Calculated properties

NaSc(SeO₃)₂ (P3̄); r2SCAN+rVV10; heat of formation: -1.82 eV atom⁻¹
Be₇SiN₆ (R3̄m); r²SCAN; heat of formation: -1.23 eV atom⁻¹
ramsdellite MnO2 (Pnma); r2SCAN+U; heat of formation: -1.83 eV atom⁻¹ [lab value: formation enthalpy = -520.1 kJ/mol (orthorhombic, 298 K)]
In₂S₃ (R3m); r²SCAN; heat of formation: -0.74 eV atom⁻¹ [lab value: In2S3 (I41/amd): formation enthalpy = -355.6 kJ/mol (298 K)]
GeTe (R-3m); r2SCANh; heat of formation: -0.06 eV atom⁻¹ [lab value: GeTe (R3m): formation enthalpy = -49.5 kJ/mol (powder, 298 K)]
ordered Ga₀.₅Al₀.₅GeSi₂Te (P3m1); r2SCAN+rVV10; heat of formation: -0.17 eV atom⁻¹
AgGa₂Si₂As₅ (Cc); r²SCAN; heat of formation: -0.19 eV atom⁻¹
K₁₃Na₂Te (P3̄m1); r²SCAN; heat of formation: -0.18 eV atom⁻¹
CdBi2 (P21/c); r2SCAN+rVV10; heat of formation: 0.07 eV atom⁻¹
Ba(IO₃)₂ (P2₁); r2SCAN+rVV10; heat of formation: -1.11 eV atom⁻¹ [lab value: Ba(IO3)2 (monoclinic, C2/c): formation enthalpy = -1048 kJ/mol]
Mg₂TiAlB₈ (Pmmm); r²SCAN; heat of formation: -0.38 eV atom⁻¹
Ti6MnFe14Si7 (R-3); r²SCAN; heat of formation: -0.40 eV atom⁻¹
ZnIn2GeN4 (Pmn21); r2SCAN+rVV10; heat of formation: -0.25 eV atom⁻¹
InSiPS (Cmc2₁); r2SCAN+rVV10; heat of formation: -0.36 eV atom⁻¹
TiNbTe₄ (P2/c); r2SCAN+D4; heat of formation: -0.67 eV atom⁻¹
Zr5Pt2Au3In3Sn2 (Imm2); HSEsol; heat of formation: -0.85 eV atom⁻¹
AlN (Pnnm); r²SCAN; heat of formation: -1.61 eV atom⁻¹ [lab value: AlN (hexagonal, P63mc): formation enthalpy = -318 kJ/mol, or -1.648 eV/atom (298 K)]
ScRu₂Ge₂ (Pbcm); r²SCAN; heat of formation: -0.61 eV atom⁻¹
Ba₂AuP (Fm3̄m); r2SCAN+rVV10; heat of formation: -1.06 eV atom⁻¹
Cu2Zn3(AsO4)3 (P-1); r2SCAN+U; heat of formation: -1.40 eV atom⁻¹
HfGaSb (P4/nmm); r2SCAN+rVV10; heat of formation: -0.40 eV atom⁻¹
Sr₃Ta₂O₈ (C2/c); HSE; heat of formation: -3.07 eV atom⁻¹
Mg₄P₁₀Te (F4̄3m); r²SCAN; heat of formation: -0.27 eV atom⁻¹
BeCP2 (I-42d); r²SCAN; heat of formation: 0.02 eV atom⁻¹